compound; symmetry; case; functional; remark; theoretical band gap [eV]; lab value
Mg₃ZnO₄ (112̄0) surface; R3̄m; 6.0 Å thick film; PBEsol; -; 1.49; -
Cd2STe; P-4m2; -; PBE+D3(BJ); -; 0.49; -
iron palladium; R3̄m; -; r2SCAN; -; 0.00; -
strontium disilicide; -; slab model of the (001) surface, thickness ≈ 8 Å; LDA; -; 0.00; -
Hf₃ZrSe₆S₂; -; atomically thin sheet; r2SCAN; -; 0.99; -
alpha-stannous selenide; -; -; rev-vdW-DF2; -; 0.51; band gap 0.9 eV (Pnma, indirect)
Ge₃H; -; atomically thin sheet, Cl-terminated in place of the outermost H; HSE06; -; 0.99; -
zinc-blende cadmium(II) selenide (110) surface; -; 6.4 Å thick film; HSE06; -; 2.42; bulk CdSe (zincblende, F-43m): band gap 1.7 eV (300 K)
Bi₂Sb₂STe₅; Pm; -; PBE+D3(BJ); -; 0.30; -
Sn3SiGe4; P-43m; -; LDA; doubtful: so small a gap may close between the k-points; 0.06; -
GaTe; R3m; sheet, 1 layer; r²SCAN+D3(BJ); -; 1.83; GaTe (C2/m): band gap 1.67 eV (nanostructure, 4 layers, room-temperature photoluminescence peak)
Li₇Ag₂N₃; R3̄m; -; r2SCAN; -; 0.88; -
Li₂GaAlO₄ (010) surface; C2/m; 4.3 Å thick film; PBEsol; -; 2.05; -
Ge₂BiSbTe₅ (010) surface; Cm; 12.1 Å thick film; PBE; -; 0.52; -
palladium monosilicide; P4/nmm; -; r2SCAN; -; 0.00; PdSi (B31, Pnma): band gap 0 eV (a metal, no gap)
Hf₂TiSe₃Te₃; Cm; atomically thin sheet, 2L; PBE+D3(BJ); -; 0.00; -